Simulation summary

Ta3NbSb4O4 (space group P1) was studied in DFT (PBEsol), where its volume per atom equals 17.5 Å^3/atom.
Sr2CaSSe2 (space group C2/c) was studied in DFT (PBEsol), where its volume per atom equals 27.2 Å^3/atom.
RhZn2In (space group I-4m2) was studied in DFT-LDA, where its volume per atom equals 14.7 Å^3/atom.
Within DFT (PBEsol), Ga2SeTe2 (space group Imm2) is found to have a volume per atom of 28.9 Å^3/atom.
Within PET-MAD-S 1.6 (machine-learned potential), CuAgP (space group F-43m) is found to have a volume per atom of 16.0 Å^3/atom.
Mg2B (space group P-3m1) was studied in SevenNet-0 (machine-learned potential), where its volume per atom equals 16.3 Å^3/atom.
Within r2SCAN meta-GGA, Cd3Hg3S2Se4 (space group P3m1) is found to have a volume per atom of 28.0 Å^3/atom.
PtNiCuAl3 (space group P4mm) was studied in DFT-LDA, where its volume per atom equals 12.6 Å^3/atom.
Within HSE06 hybrid DFT, GaAl3As3Sb (space group Cm) is found to have a volume per atom of 24.4 Å^3/atom.
GaGeP (space group P3m1) was studied in r2SCAN meta-GGA, where its volume per atom equals 21.1 Å^3/atom.
Within DFT (PBEsol), RbSrCaO6I (space group R3) is found to have a volume per atom of 16.0 Å^3/atom.
Li2CdGeSe2Te2 (space group Fmm2) (+1% biaxial strain in the (010) plane) was studied in DFT-LDA, where its volume per atom equals 26.2 Å^3/atom.
Within AM05, Mg2AuGaSe4 (space group I-42m) is found to have a volume per atom of 25.9 Å^3/atom.
GaAl5As6 (space group P-4m2) was studied in SCAN+rVV10, where its volume per atom equals 22.7 Å^3/atom.
SrCaO2 (space group I4_1/amd) (-3% uniaxial strain along [110]) was studied in r2SCAN meta-GGA, where its volume per atom equals 15.3 Å^3/atom.
MgGa2 (space group Fd-3m) was studied in r2SCAN meta-GGA, where its volume per atom equals 18.3 Å^3/atom. When MgGa2 (P63/mmc) is measured, the volume is 19.01 Å³/atom (diffraction).
Within SevenNet-l3i5 (machine-learned potential), Ca2Pd3As (space group R-3m) is found to have a volume per atom of 19.3 Å^3/atom.
AuCd-type MoIr was studied in DFT (PBEsol), where its volume per atom equals 14.5 Å^3/atom. In experiments on MoIr (Pmma), the volume is 14.64 Å³/atom (diffraction).
Within HSE06 hybrid DFT, Ga2AlBSb4 (space group P3m1) (-1% biaxial strain in the (0001) plane) is found to have a volume per atom of 25.7 Å^3/atom.
Within MACE-MPA-0 (machine-learned potential), HfTaNbAl9 (space group Fmm2) is found to have a volume per atom of 15.8 Å^3/atom.
K4ZnSb2 (space group R-3m) was studied in DFT-LDA, where its volume per atom equals 38.7 Å^3/atom.
Na5Li3S4 (space group Pm) was studied in r2SCAN meta-GGA, where its volume per atom equals 18.9 Å^3/atom.
LuHBrI (space group P63mc) was studied in rVV10, where its volume per atom equals 23.6 Å^3/atom.
Within MS-PBEl, trigonal Cs3Sb2Cl9 (space group P-3m1) is found to have a volume per atom of 37.8 Å^3/atom. Experimentally, Cs3Sb2Cl9 (P321) has a volume of 33.68 Å³/atom (diffraction).